Calculated properties

| formula | symmetry | case | method | result | experiment |
|---|---|---|---|---|---|
| rhombohedral PbAl2SnO6 | R32 | - | DFT (PBEsol) | atomic volume 10.7 Å³/atom | - |
| tetragonal Pb2HfNbO6 | P4/mmm | - | r2SCAN+rVV10 | enthalpy of formation -2.48 eV per atom | - |
| orthorhombic ZrHfN2 | Pmmn | uniaxial [010] strain of -2.25% | DFT (PBE) | mean density of states in a window of roughly ±0.2 eV centred on E_F 0.252 states/eV per atom; strain energy per atom 9.666 meV atom⁻¹; uniaxial stress (+ tensile, − compressive) -11.52 GPa | - |
| KAlF4 | Cmmm | - | DFT (PBEsol) | atomic volume 14.5 Å³/atom | KAlF4 (P4/mbm): volume = 13.06 Å³/atom (diffraction) |
| orthorhombic NiCu2Al | Cmmm | - | PET-OMat-S (machine-learned potential) | enthalpy of formation -0.17 eV per atom | - |
| tetragonal CoSi2 (cobalt disilicide) | I4/mmm | - | DFT (PBE) | atomic volume 12.0 Å³/atom | CoSi2 (Fm-3m): volume = 12.87 Å³/atom (diffraction) |
| cubic LaCoO3 | Pm-3m | - | r2SCAN+rVV10 | mean density of states in a window of roughly ±0.2 eV centred on E_F 0.829 states/eV per atom; spin polarization around the Fermi energy -80.88 % | - |
| Al2SeS | - | atomically thin sheet, in the unit cell of Ga2SeS | r2SCAN meta-GGA | wavenumber of the lowest-lying optical phonon at the Brillouin zone centre (negative if imaginary) 77.23 cm^-1 | - |
| orthorhombic AgCuAl | Imm2 | at p = 3 GPa | RPBE | mean density of states in a window of roughly ±0.2 eV centred on E_F 0.217 states/eV per atom; average Fermi velocity 11.18 10⁵ m/s | - |
| monoclinic GaAlO3 | Cm | - | GLLB-SC | calculated direct band gap 5.883 eV | GaAlO3 (alloy, R-3c): band gap = 6.45 eV (film, XPS energy-loss onset) |
| tetragonal MoCSi | I4mm | (001) in-plane biaxial strain of +0.8% | PET-OMat-S (machine-learned potential) | atomic volume 12.7 Å³/atom | - |
| rhombohedral Hf2ZrS6 | R-3 | (0001) in-plane biaxial strain of -1% | GW (G₀W₀@PBE) | calculated direct band gap 2.203 eV | - |
| monoclinic PtNi3Ge4 | Pm | - | MACE-MPA-0 (machine-learned potential) | enthalpy of formation -0.34 eV per atom | - |
| trigonal HgCd3S2Se2 | P3m1 | (0001) in-plane biaxial strain of +3% | r2SCAN meta-GGA | strain energy per atom 12.61 meV atom⁻¹; average of the two in-plane principal stresses (tension taken as positive) 2.524 GPa | - |
| tetragonal Sr2CdAlBi4 | I-4m2 | (001) in-plane biaxial strain of -1.5% | DFT (PBE) | atomic volume 31.2 Å³/atom | - |
| klockmannite cupric selenide | - | at p = 10 GPa | PBE+D2 | mean density of states in a window of roughly ±0.4 eV centred on E_F 0.288 states/eV per atom | - |